We ran DFT (r2SCAN) on Bi1 Ca6 N2 Si1 [No. 225] and found that its volume is 22.6 Å³/atom.

When S4 V1 W1 [No. 65] is calculated with DFT (PBE), the volume is 18.1 Å³/atom.

When Mg2 Mn1 Ni1 [No. 185] is calculated with DFT (PBE), the volume is 16.3 Å³/atom.

We ran MACE-MPA-0 (machine-learned potential) on Co1 Fe2 Ni1 [No. 139] and found that its volume is 11.5 Å³/atom.

When Mo3 S8 W1 [No. 44] (+3% biaxial strain in the (010) plane) is calculated with PBE+D3(BJ), the volume is 18.2 Å³/atom.

We ran MACE-MPA-0 (machine-learned potential) on ZrNbN2 [P4/mmm] (+1% biaxial strain in the (001) plane) and found that its volume is 11.8 Å³/atom.

We ran DFT (PBE) on Al1 As3 Ga2 In3 P3 [No. 157] and found that its volume is 25.0 Å³/atom.

Experimentally, Li2Se (Fm-3m) at ambient pressure has a volume of 18.05 Å³/atom (diffraction). When lithium selenide [No. 225] (at 4 GPa) is calculated with DFT (PBEsol), the volume is 16.0 Å³/atom.